DFT results

Task: estimate the r²SCAN result for NaYS4 (P4/nbm).
Answer: mean atomic volume 21 Å³ per atom

Q: What does r2SCAN+rVV10 give for Al1 Br6 Cs2 Rb1 (No. 87)?
A: The mean atomic volume is 36 Å³ per atom.

Task: estimate the r²SCAN result for Hg1 Ni1 (No. 221).
Answer: mean atomic volume 15 Å³ per atom
Experimentally, Hg1 Ni1 (P4/mmm) has a volume of 13.99 Å³/atom (diffraction).

Task: estimate the r²SCAN result for Cu3 Ga4 La1 O12 (No. 204).
Answer: mean atomic volume 10 Å³ per atom

Q: What does r²SCAN give for Ba1 Ni4 Si4 (No. 87)?
A: The mean atomic volume is 15 Å³ per atom.

Q: What does GGA-PBE give for B2 La1 Lu1 O6 (No. 11)?
A: The mean atomic volume is 12 Å³ per atom.

Task: estimate the r2SCAN+rVV10 result for Rb1 Se3 Ta1 (No. 12) (without spin polarization).
Answer: mean atomic volume 27 Å³ per atom

Task: estimate the GGA-PBE result for Cl4 Cs1 Lu1 (No. 88).
Answer: mean atomic volume 39 Å³ per atom